Computed values

revTPSS gives cubic perovskite lanthanum aluminate a volume of 10.9 Å³/atom. In experiments on it, the volume is 11.11 Å³/atom (diffraction). r2SCAN predicts that Hf4Ta4MnFe7 (P-43m, cubic) has a volume of 14.8 Å³/atom. PBEsol predicts that Fe4Cd3Ge (P4/mmm, tetragonal) has a volume of 14.3 Å³/atom. SevenNet-0 (machine-learned potential) gives BaPdCuGa (R3m, rhombohedral) a volume of 23.7 Å³/atom. HSE03 predicts that Co2Pt2Ni3 (C2/m) (remark: doubtful: it relaxed to a cell whose proportions differ from the given one's by over 8%) has a volume of 13.0 Å³/atom. r2SCAN predicts that V3Mo13 (Amm2) has a volume of 15.2 Å³/atom. r2SCAN gives orthorhombic molybdenum digermanide a volume of 15.7 Å³/atom. In experiments on MoGe2 (Pnma), the volume is 15.65 Å³/atom (diffraction). rev-vdW-DF2 predicts that ordered W0.5Mo0.5S0.5SeTe0.5 (P3m1, trigonal) has a volume of 21.0 Å³/atom. r2SCAN gives BaPbTaNbO6 (F-43m, cubic) a volume of 13.6 Å³/atom. PBEsol gives CrTi2HfC2N2 (Cm, monoclinic) (Cm order with 42% unlike pairs) a volume of 9.9 Å³/atom. PET-OMAD-S (machine-learned potential) predicts that ordered Ti0.5Zr0.5Al2 (F-43m, cubic) has a volume of 16.5 Å³/atom. PBEsol gives InAl4NP4 (R3m, rhombohedral) a volume of 19.2 Å³/atom.